crystal & space group & system & experiment & theory & remark & result \\
\hline
Ga2Te2Se & I41md & - & - & PET-OMat-S (machine-learned potential) & - & volume 36.2 Å³ per atom \\
Fe2BiSbO8 & Immm & +2.4% uniaxial strain along [100] & - & DFT-LDA & - & density of states within about 0.4 eV of the Fermi level 0.429 states/eV per atom; largest spin moment on one atom 3.636 μB \\
NaBaAlH6 & F-43m & - & - & DFT (PBEsol) & - & elastic constant C44 21.66 GPa; Poisson's ratio (Hill average) 0.229; longitudinal speed of sound in a polycrystal 4.636 km/s; transverse speed of sound in a polycrystal 2.749 km/s; elastic Debye temperature 395.0 K \\
cubic ScRuNiIn & F$\bar{4}$3m, cubic & - & - & DFT-LDA & - & elastic constant C44 86.90 GPa; Poisson's ratio (Hill average) 0.323; longitudinal speed of sound in a polycrystal 5.460 km/s; transverse speed of sound in a polycrystal 2.791 km/s; elastic Debye temperature 376.6 K \\
tetragonal Ca$_2$IrH$_5$ & I4mm, tetragonal & with the lattice vectors of Sr$_2$IrH$_5$ & - & N12-SX & - & lowest optical phonon at the zone centre (negative if imaginary) 106.4 cm⁻¹ \\
rhombohedral LaPt$_4$Al$_3$ & R$\bar{3}$m, rhombohedral & biaxially strained by +2.25% in the (11$\bar{2}$0) plane, cell otherwise fixed & - & DFT (PBEsol) & - & lowest optical phonon at the zone centre (negative if imaginary) 58.98 cm⁻¹ \\
tetragonal Cd$_2$Zr$_2$Zn & I4/mmm, tetragonal & - & - & PET-MAD-S 1.6 (machine-learned potential) & - & shear modulus (Hill average) 32.43 GPa; Young's modulus (Hill average) 86.17 GPa; elastic constant C11 108.6 GPa; elastic constant C12 69.16 GPa; elastic constant C13 72.70 GPa; elastic constant C33 107.0 GPa \\
trigonal NaGaSbH & P3m1, trigonal & - & - & SevenNet-l3i5+D3(BJ) (machine-learned potential) & - & volume 20.7 Å³ per atom \\
rhombohedral LaYBi$_2$ & R$\bar{3}$m, rhombohedral & ε$_{biax}$ = -0.5% in the (10$\bar{1}$0) plane & - & DFT (PBEsol) & without LO-TO splitting & highest zone-center phonon frequency 159 cm⁻¹ \\
tetragonal YAu$_2$Si$_2$ & I4/mmm, tetragonal & with the lattice vectors of YCu$_2$Si$_2$ & - & r2SCAN meta-GGA & - & lowest optical phonon at the zone centre (negative if imaginary) 78.65 cm⁻¹ \\
monoclinic LiSn$_2$I$_5$ & C2, monoclinic & +2% [100] uniaxial strain & - & DFT (PBEsol) & - & energy relative to the unstrained cell 0.785 meV/atom; uniaxial stress, positive in tension 0.325 GPa \\
Ti3RhZn2 & P4mm & - & - & HSE06 hybrid DFT & - & theoretical band gap 0.00 eV \\
monoclinic ordered Sn$_{0.5}$Si$_{0.125}$Ge$_{0.375}$ & Cm, monoclinic & - & - & SCAN & doubtful: it includes the strain energy of another functional's geometry & formation energy 0.09 eV per atom \\
PdGa & Pm-3m & - & - & PET-MAD-S 1.6 (machine-learned potential) & without LO-TO splitting & highest zone-center phonon frequency 154 cm⁻¹ \\
cubic Ni$_3$In & Pm$\bar{3}$m, cubic & +2.4% [001] uniaxial strain, lateral dimensions fixed & unstrained Ni3In (P63/mmc): band gap 0 eV (a metal, no gap) & DFT-LDA & - & theoretical band gap 0.00 eV \\
monoclinic PbMg$_2$SeTe$_2$ & Cm, monoclinic & - & - & r2SCAN meta-GGA & - & lowest optical phonon at the zone centre (negative if imaginary) 32.00 cm⁻¹; mean electronic relative permittivity 6.006; long-wavelength refractive index (mean over directions) 2.451 \\
cubic Mg$_2$Sc$_6$O & Fm$\bar{3}$m, cubic & - & - & DFT (PBEsol) & - & Poisson's ratio (Hill average) 0.231; longitudinal speed of sound in a polycrystal 6.363 km/s; transverse speed of sound in a polycrystal 3.762 km/s; elastic Debye temperature 455.1 K \\
ZrSb2O6F2 & P-3m1 & - & - & rVV10 & - & mean electron effective mass 0.43 electron masses \\
hexagonal VSe & P6$_3$/mmc, hexagonal & -1% [0001] uniaxial strain & - & r2SCAN meta-GGA & not the ground state & net magnetic moment 1.49 μB per atom \\
rhombohedral ordered Mg$_{0.5}$Hg$_{0.5}$S & R$\bar{3}$m, rhombohedral & - & - & PET-OMat-S+D3(BJ) (machine-learned potential) & - & elastic constant C11 55.26 GPa; elastic constant C12 28.84 GPa; elastic constant C13 31.72 GPa; elastic constant C33 205.2 GPa; elastic constant C44 -3.95 GPa \\
SnPb5Te6 & P-31m & - & - & HSE06 hybrid DFT & - & transverse speed of sound in a polycrystal 1.680 km/s; elastic Debye temperature 170.6 K \\
Mg4NbO5 & I4/m & - & - & PET-OMat-S (machine-learned potential) & - & lowest optical phonon at the zone centre (negative if imaginary) 169.0 cm⁻¹ \\
MgBi2ZrO6 & R-3 & - & - & DFT (PBEsol) & without LO-TO splitting & highest zone-center phonon frequency 670 cm⁻¹ \\
monoclinic ordered Cd$_{0.5}$Zn$_{0.5}$Sn$_{0.5}$Ge$_{0.5}$O$_2$ & Pm, monoclinic & shear strain of +4.5% between the [010] and [001] directions & - & r2SCAN meta-GGA & - & lowest optical phonon at the zone centre (negative if imaginary) 54.18 cm⁻¹; mean electronic relative permittivity 7.582; long-wavelength refractive index (mean over directions) 2.754 \\
monoclinic Ga$_2$GeTe$_4$ & C2/m, monoclinic & - & - & r2SCAN meta-GGA & - & formation energy -0.17 eV per atom \\
Lu2Ir3Ga & R-3m & - & - & DFT (PBEsol) & - & bulk modulus 190 GPa \\
MnZn3Se4 & P-43m & - & - & r2SCAN meta-GGA & - & formation energy -0.75 eV per atom \\
rhombohedral ordered Sr$_{0.25}$Ba$_{0.75}$S & R$\bar{3}$m, rhombohedral & with the lattice vectors of SrPb$_3$S$_4$ & - & DD-RSH-CAM & - & theoretical smallest direct gap 3.536 eV \\
rhombohedral Ca$_2$IrPt$_3$ & R$\bar{3}$m, rhombohedral & - & - & HSE06 hybrid DFT & - & volume 18.4 Å³ per atom \\
monoclinic Cd$_2$Sn$_2$BiAs$_3$ & C2, monoclinic & - & - & r2SCAN meta-GGA & without LO-TO splitting & highest zone-center phonon frequency 216 cm⁻¹ \\
cubic Y$_6$LuScO$_2$ & Fm$\bar{3}$m, cubic & - & - & SevenNet-l3i5 (machine-learned potential) & - & bulk modulus 75 GPa \\
monoclinic ordered MgCdSnSe$_{2.5}$S$_{0.5}$ & Cm, monoclinic & - & - & AM05 & doubtful: it includes the strain energy of another functional's geometry & energy of mixing from MgCdSnS3 and MgCdSnSe3 in the P3m1 structure 2.804 meV/atom \\